cubic ZnO$_2$, -0.5% biaxial strain in the (110) plane; QSGW; calculated band gap 6.1 eV; vs experiment: ZnO2 (Pa-3): band gap = 4.6 eV (nanostructure, optical absorption)
Mg$_4$CdZnO$_6$ (#164), -0.8% uniaxial strain along [0001]; hybrid DFT (HSE06); calculated band gap 3.9 eV
Ag2TeI4 (I4/m), +1.6% biaxial strain in the (100) plane; SOGGA11-X; calculated band gap 4.0 eV
Cu2HgSnTe4 (I-42m); r2SCAN0; calculated band gap 1.3 eV
Ge$_4$RuP$_4$ (#1), +3% biaxial strain in the (001) plane, other dimensions held; DFT (LDA); calculated band gap 0.7 eV
3R-CuGaO$_2$; DFT (r2SCAN); calculated band gap 1.3 eV; vs experiment: band gap = 2.55 eV (powder, optical absorption)
CsLiPdF6 (P312); DD-RSH-CAM; calculated band gap 9.2 eV
Ti$_4$CN$_3$ (#47), on the lattice of Zr4CN3; hybrid DFT (HSE06); calculated band gap 0.0 eV
Zr$_3$SSe$_5$ (#156); HSE06+D3(BJ); calculated band gap 0.7 eV
Rh$_2$NiIn$_4$ (#139); HISS; calculated band gap 0.0 eV
Hg$_3$S$_2$Se (#186); HISS; calculated band gap 0.5 eV
Ga$_3$BP$_4$ (#160), -1% uniaxial strain along [0001]; DD-r2SCANH; calculated band gap 1.5 eV
FrTlBr2 (R-3m); DFT-PBEsol; calculated band gap 2.9 eV
AlSc$_2$In$_2$N$_5$ (#44); BLYP; calculated band gap 1.5 eV
Cs$_2$TiSe$_3$ (#63), -2% biaxial strain in the (010) plane; hybrid DFT (HSE06); calculated band gap 1.6 eV
Cs$_4$TlBr$_5$ (#79); hybrid DFT (HSE06); calculated band gap 4.8 eV
BaMgPtGe$_2$ (#119); optB88-vdW; calculated band gap 0.0 eV
C$_2$HgN$_2$S$_2$ (#12), at 2 GPa; HSE06+D3; calculated band gap 3.4 eV
CsKPdCl$_4$ (#47), +1.5% biaxial strain in the (001) plane; B3PW91; calculated band gap 3.6 eV
VPd3Se4 (P-43m), on the lattice of VNi3Se4; hybrid DFT (HSE06); calculated band gap 0.0 eV
SrSiN$_2$ (#122); revM06; calculated band gap 6.3 eV; vs experiment: SrSiN2 (P21/c): band gap = 4.2 eV (powder, diffuse reflectance)
Al$_2$AsSb (#156), +0.5% biaxial strain in the (0001) plane; PBE0; calculated band gap 1.5 eV
H-phase Ti$_2$AlN, +1% uniaxial strain along [1-100]; HISS; calculated band gap 0.0 eV; vs experiment: unstrained Ti2AlN (MAX phase, P63/mmc): band gap = 0 eV (a metal, no gap)
BaMgSeS (#25); DFT (r2SCAN); calculated band gap 2.6 eV